Computed values

formula & symmetry & system & method & remark & result & observed \\
\hline
Sc4Au3In & R-3m & -2% biaxial strain in the (10-10) plane & PET-OMat-S (machine-learned potential) & without LO-TO splitting & highest phonon wavenumber at q = 0 (without LO–TO splitting) 213 cm-1 & - \\
W2CoCu & Pmm2 & - & BEEF-vdW & - & density of states within about 0.2 eV of the Fermi energy 0.831 states/eV per atom; average v$_F$ 3.225 10⁵ m/s & - \\
ZrSnTaSe$_4$Te$_2$ & Cm, #8 & - & WC & - & density of states within about 0.4 eV of the Fermi energy 0.372 states/eV per atom & - \\
ordered VS$_{0.5}$Se$_{0.5}$Te & P3m1, #156 & - & LDA & doubtful & volume per atom 19.9 Å³/atom & - \\
ordered AuTlI$_{1.5}$Br$_{2.5}$ & P1, #1 & (001)-plane biaxial strain: -1.5% & r²SCAN+rVV10 & - & frequency of the lowest Γ-point optical mode (negative values denote imaginary frequencies) 23.47 cm-1 & - \\
SbNbO$_4$ & Cmc2$_1$, #36 & (001)-plane biaxial strain: +0.8% & HSE06 & - & volume per atom 14.1 Å³/atom & unstrained SbNbO4 (Pna21): volume 13.47 Å³/atom (diffraction) \\
YCu$_3$Al$_2$ & P6/mmm, #191 & - & PBEsol & - & bulk modulus B$_0$ 112 GPa & - \\
ordered In$_{0.5}$Al$_{2.5}$As$_2$Bi & P3m1, #156 & - & r2SCAN & - & volume per atom 26.6 Å³/atom & - \\
PdAu$_2$Zn$_2$ & R$\bar{3}$m, #166 & (0001)-plane biaxial strain: -1.5% & HSE06 & - & volume per atom 15.4 Å³/atom & - \\
B$_2$NP & P$\bar{4}$m2, #115 & at a pressure of 6 GPa & LDA & - & volume per atom 8.2 Å³/atom & - \\
LiLu2RuO6 & P21/c & -0.8% uniaxial strain along [010] & PBEsol & - & maximum site-projected spin moment 1.618 μB; E$_{strain}$ 0.360 meV/atom; uniaxial tensile stress (negative in compression) -1.331 GPa & - \\
Mg$_3$HfTi$_2$Zr$_3$Pd$_3$ & Cmm2, #35 & - & PET-OMat-S (machine-learned potential) & - & bulk modulus B$_0$ 77 GPa & - \\
Ga$_2$Se$_2$Te & I4$_1$md, #109 & - & PET-OMat-S (machine-learned potential) & - & volume per atom 30.3 Å³/atom & volume 28.26 Å³/atom (diffraction) \\
trigonal KRb₃SeSO₆ & P3m1 & - & r2SCAN & - & mean clamped-ion dielectric constant 2.479; direction-averaged n(0) 1.575; extraordinary minus ordinary refractive index -0.038 & - \\
Co$_3$NiSi$_8$ & Pm$\bar{3}$m, #221 & (110)-plane biaxial strain: +3% & PET-OMAD-S (machine-learned potential) & - & volume per atom 13.0 Å³/atom & - \\
MgCu2SiS4 & Pmn21 & -1.2% biaxial strain in the (010) plane & r2SCAN & - & maximum first-shell bond length around sulfur 2.454 Å; strain along the (010) plane normal 1.183 % & - \\
HfPd2Zn & P63/mmc & - & PET-MAD-S 1.6 (machine-learned potential) & - & volume per atom 16.5 Å³/atom & - \\
CsI & Fm$\bar{3}$m, #225 & - & LDA & doubtful & mean Gruneisen parameter ⟨γ⟩ (300 K) 1.484 & CsI (Pm-3m): Grüneisen parameter 1.94 \\
Sn$_4$TiS$_4$Se$_6$ & P3m1, #156 & - & rVV10 & - & calculated electronic band gap 0.22 eV & - \\
Hf$_2$GeN & P6$_3$/mmc, #194 & (0001)-plane biaxial strain: -2.4% & SevenNet-l3i5 (machine-learned potential) & without LO-TO splitting & highest phonon wavenumber at q = 0 (without LO–TO splitting) 431 cm-1 & - \\
Sc2PN & P4/mmm & - & HISS & doubtful: the cell and its end members may not have kept one structure & energy of mixing ΔE$_{mix}$ (reference states: ScN and ScP, both in space group Fm$\bar{3}$m) 476.9 meV/atom & - \\
normal spinel MgAl$_2$O$_4$ & - & uniaxially strained by -1.2% along [111] & LDA & - & E$_{strain}$ 1.551 meV/atom; uniaxial tensile stress (negative in compression) -4.414 GPa & - \\
CaF2-type PtAl$_2$ & - & under +2.25% shear between [001] and [110] & MEAM (force field) & without LO-TO splitting & highest phonon wavenumber at q = 0 (without LO–TO splitting) 407 cm-1 & - \\
K4CdAs2 & R-3m & at 2 GPa & LAK & - & volume per atom 35.4 Å³/atom & K4CdAs2 (R-3m) at ambient pressure: volume 38.42 Å³/atom (diffraction) \\
Cd$_3$Sb$_2$S$_4$Te$_2$ & R$\bar{3}$m, #166 & - & HSE06 & - & calculated E$_g$^dir 1.460 eV; reciprocal of the direction-averaged inverse hole effective mass 0.586 m0 & - \\
Rb2AuBr & Cmcm & - & r2SCAN & - & frequency of the lowest Γ-point optical mode (negative values denote imaginary frequencies) 20.11 cm-1 & - \\
ordered Sc$_{0.25}$Al$_{0.75}$N & Amm2, #38 & (010)-plane biaxial strain: +1% & PET-MAD-S 1.6 (machine-learned potential) & - & average κ$_L$ at 300 K 83.55 W/m·K; mean κ$_{lat}$ of the monoisotopic crystal at T = 300 K 83.62 W/m·K & - \\
Pd$_3$Zn & P$\bar{6}$m2, #187 & same cell size and shape as Cu$_3$Zn & HSE06 & - & calculated electronic band gap 0.00 eV & - \\
ZrAgZn$_2$ & Fm$\bar{3}$m, #225 & - & r²SCAN+SOC & - & volume per atom 16.6 Å³/atom & - \\
La2Fe2O3S2 & I4/mmm & - & HSE06 & - & net spin moment 0.89 μ_B/atom & - \\
Al5As3Se3 & Pmm2 & - & PBEsol & doubtful & static dielectric constant κ 10.3 & - \\
anti-CdI2-type Ta$_2$C & - & - & optB88-vdW & - & volume per atom 13.9 Å³/atom & volume 13.77 Å³/atom (293 K, diffraction) \\